DFT results

Within DFT (PBE), Na₂Ag₃Cl₅ (C2/m) (-3% biaxial strain in the (100) plane, other dimensions held) is found to have a calculated lowest direct band-gap energy E_dir of 2.123 eV.
Within DFT (PBE), MnIrAl₂ (P4/mmm) (on the lattice of MnNiAl2) is found to have a total magnetic moment per atom of 0.4 Bohr magnetons per atom.
Within DFT-LDA, SrCaTiO₄ (I4mm) (-3% biaxial strain in the (001) plane) is found to have a calculated lowest direct band-gap energy E_dir of 2.134 eV.
Within MACE-MPA-0+D3(BJ) (machine-learned potential), ScZnInO₄ (R3m) is found to have a volume of 13 Å³/atom.
Within DFT (PBEsol), ScI₃O₉ (P6₃) is found to have an electron effective mass of 1.11 m_e.
Within DFT (r2SCAN), HfAgGa₂ (P4/mmm) (+1.5% biaxial strain in the (001) plane) is found to have a strain along the (001) plane normal of -1.315 %.
Within DFT (PBE), Sc₂Hf₂Co₄Ge₇ (I4/mmm) is found to have a total magnetic moment per atom of 0.0 Bohr magnetons per atom.
Within vdW-DF-C09, β-GaSe (P63/mmc) is found to have a calculated lowest direct band-gap energy E_dir of 0.772 eV. Measurements on it find a smallest direct gap of 1.97 eV (powder, diffuse reflectance).
TiRu₃Al₆ (Amm2) (+1% biaxial strain in the (010) plane) was studied in DFT (r2SCAN), where its volume equals 14 Å³/atom.
GaAlAsSb (Pm) was studied in LAK (remark: doubtful: it includes the strain energy of another functional's geometry), where its heat of formation equals -0.3 eV/atom.
Cu (Fm-3m) was studied in DFT (PBEsol), where its volume equals 11 Å³/atom. Experimentally, Cu (Fm-3m) has a volume of 11.60 Å³/atom (diffraction).
Within rev-vdW-DF2, γ-TaNO is found to have a calculated lowest direct band-gap energy E_dir of 2.521 eV. Experimentally, it has a smallest direct gap of 2.59 eV (powder, optical).
Ge2VSbTe5 (P3m1) (+1.6% biaxial strain in the (0001) plane) was studied in DFT (r2SCAN), where its total magnetic moment per atom equals 0.2 Bohr magnetons per atom.
Within DFT-LDA, HfTaC₂ (P4/mmm) is found to have a volume of 11 Å³/atom.
Li₂Si₂O₅ (lithium disilicate) (Ccc2) (+2% biaxial strain in the (001) plane) was studied in DFT (PBEsol), where its volume equals 12 Å³/atom. As measured, unstrained Li2Si2O5 (Ccc2) has a volume of 11.23 Å³/atom (293 K, diffraction).
Ag₂YInSe₄ (I4̄) was studied in SevenNet-l3i5 (machine-learned potential), where its elastic constant C44 equals 12.90 GPa, its Poisson's ratio from the Hill-averaged bulk and shear moduli equals 0.401, its v_L (polycrystal) equals 3.324 km/s, its aggregate shear-wave velocity V_S equals 1.352 km/s and its elastic-constant Debye temperature T_D equals 146.1 K.